Compound & Space group & System & Functional & Remark & Result & experiment \\
\hline
ordered In0.5Sc0.5N & No. 115 & - & DFT-LDA & - & orientationally averaged effective hole mass (harmonic average) 1.069 m_0; arithmetic mean of the Voigt and Reuss shear moduli 44.96 GPa; E_VRH 122.7 GPa; second-order elastic constant C11 246.1 GPa; second-order elastic constant C12 84.58 GPa & - \\
3C-SiC & No. 216 & (110) plane strained biaxially by +1.5% & GFN1-xTB (tight binding) & - & orientationally averaged effective hole mass (harmonic average) 0.740 m_0; E_strained − E_unstrained 7.181 meV/atom; mean biaxial stress (tension positive) 6.667 GPa & unstrained SiC (3C, F-43m): hole mass = 0.45 m_e \\
2H delafossite AgAlO2 & - & - & DFT (PBEsol) & doubtful & orientationally averaged effective hole mass (harmonic average) 3.496 m_0 & - \\
ordered GeS0.5Te0.5 & No. 160 & (0001) plane strained biaxially by -0.5% & GLLB-SC & - & orientationally averaged effective hole mass (harmonic average) 0.233 m_0 & - \\
cubic AlP & - & - & r2SCAN+D4 & - & orientationally averaged effective hole mass (harmonic average) 0.368 m_0 & - \\
rock-salt PbTe & - & - & DFT (PBEsol) & - & orientationally averaged effective hole mass (harmonic average) 0.093 m_0; arithmetic mean of the Voigt and Reuss shear moduli 27.32 GPa; E_VRH 68.22 GPa; second-order elastic constant C11 126.2 GPa; second-order elastic constant C12 4.71 GPa; second-order elastic constant C44 14.93 GPa & hole mass = 0.2 m_e (overall value), shear modulus = 21.1 GPa (300 K, from measured sound speeds, ultrasonic pulse-echo), Young's modulus = 58 GPa, C11 = 105.3 GPa (single crystal, 300 K), C12 = 7 GPa (single crystal, 300 K), C44 = 13.43 GPa (altaite, 298 K) \\
ZnTe & F-43m & -1.5% biaxial strain in the (110) plane & RPBE & - & orientationally averaged effective hole mass (harmonic average) 0.223 m_0 & unstrained ZnTe (zincblende, F-43m): hole mass = 0.68 m_e (300 K) \\
α-GeTe & R3m & -0.8% biaxial strain in the (0001) plane & DFT (PBEsol) & - & orientationally averaged effective hole mass (harmonic average) 0.120 m_0; arithmetic mean of the Voigt and Reuss shear moduli 34.91 GPa; E_VRH 83.37 GPa; second-order elastic constant C11 110.1 GPa; second-order elastic constant C12 20.57 GPa & GeTe (R3m): hole mass = 0.3 m_e (2e+20 carriers per cm³, density-of-states); unstrained GeTe (R3m): shear modulus = 20 GPa (resonant ultrasound spectroscopy at room temperature); unstrained GeTe (rhombohedral, R3m): Young's modulus = 58.5 GPa (ceramic, 300 K, derived from ultrasonic sound velocities) \\
Sc2GaN3 & I4/mmm & -3% uniaxial strain along [001] & mBJ & - & orientationally averaged effective hole mass (harmonic average) 0.439 m_0 & - \\
As1 Ba1 Li1 & No. 187 & pressure: 1 GPa & LDA (VWN) & - & orientationally averaged effective hole mass (harmonic average) 0.132 m_0 & - \\
rock-salt MgS & - & pressure: 5 GPa & DFT (PBE) & - & orientationally averaged effective hole mass (harmonic average) 0.507 m_0 & - \\
ordered Rb0.75K0.25Cl & No. 221 & - & DFT (PBEsol) & doubtful & orientationally averaged effective hole mass (harmonic average) 1.601 m_0 & - \\
cubic BaSnO3 & No. 221 & pressure: 20 GPa & PW91 & doubtful & orientationally averaged effective hole mass (harmonic average) 0.972 m_0 & - \\
Al1 Ga1 N3 Sc1 & No. 107 & [110]–[001] shear strain: +4.5% & DFT-LDA & - & orientationally averaged effective hole mass (harmonic average) 0.333 m_0 & - \\
wurtzite AlAs & P63mc & - & DFT-LDA & - & orientationally averaged effective hole mass (harmonic average) 0.279 m_0 & - \\
Al2 In1 N3 & No. 156 & - & DFT (PBE) & doubtful & orientationally averaged effective hole mass (harmonic average) 0.528 m_0 & - \\
fluorite-type SrCl2 & - & - & DFT (PBEsol) & - & orientationally averaged effective hole mass (harmonic average) 1.012 m_0; arithmetic mean of the Voigt and Reuss shear moduli 15.05 GPa; E_VRH 39.89 GPa; second-order elastic constant C11 73.21 GPa; second-order elastic constant C12 20.56 GPa & shear modulus = 16.1 GPa (fluorite), C11 = 70.2 GPa (195 K, ultrasonic pulse echo), C12 = 16.4 GPa (195 K, ultrasonic pulse echo) \\
rock-salt CsF & No. 225 & - & DFT-LDA & - & orientationally averaged effective hole mass (harmonic average) 1.571 m_0 & - \\
N2 Si1 Zn1 & No. 160 & (0001) plane strained biaxially by +0.75% & vdW-DF & - & orientationally averaged effective hole mass (harmonic average) 0.543 m_0; E_strained − E_unstrained 1.326 meV/atom; mean biaxial stress (tension positive) 2.389 GPa & - \\
ordered Sn0.25Si0.75 & No. 115 & +1.5% (001) biaxial strain, out-of-plane dimension fixed & DFT (PBEsol) & doubtful: the gap is so narrow that the bands may be inverted & orientationally averaged effective hole mass (harmonic average) 0.151 m_0 & - \\
Al1 B1 P2 & No. 156 & (11-20) plane strained biaxially by -0.5% & DFT-LDA & doubtful: the gap is so narrow that the bands may be inverted & orientationally averaged effective hole mass (harmonic average) 0.410 m_0 & - \\
CsAu3Te2 & P-3m1 & - & r2SCAN meta-GGA & - & orientationally averaged effective hole mass (harmonic average) 0.943 m_0 & - \\
wurtzite ZnS & - & +3% (0001) biaxial strain, out-of-plane dimension fixed & GLLB-SC & - & orientationally averaged effective hole mass (harmonic average) 0.457 m_0 & unstrained ZnS (P63mc): hole mass = 1.4 m_e (along c, top) \\
cristobalite-type BPO4 & No. 82 & pressure: 1.5 GPa & mBJ & doubtful & orientationally averaged effective hole mass (harmonic average) 5.138 m_0 & - \\